Crystal; Symmetry; System; Method; Remark; Result; experiment
Fe3PtNi2; #51; -; r²SCAN; doubtful: it includes the strain energy of another functional's geometry; enthalpy of formation -0.2 eV per atom; -
CuCoS2; #166; -; MACE-MPA-0 (machine-learned potential); -; incompressibility 81 GPa; -
(10-10)-oriented Ca2Pd6Sb3 surface; #189; 13.2 Å film; v2-sregTM; -; computed band gap 0.0 eV; -
black orthorhombic CsPbI3; -; -; r²SCAN; -; mean atomic volume 47 Å³ per atom; volume = 44.39 Å³/atom (293 K, diffraction)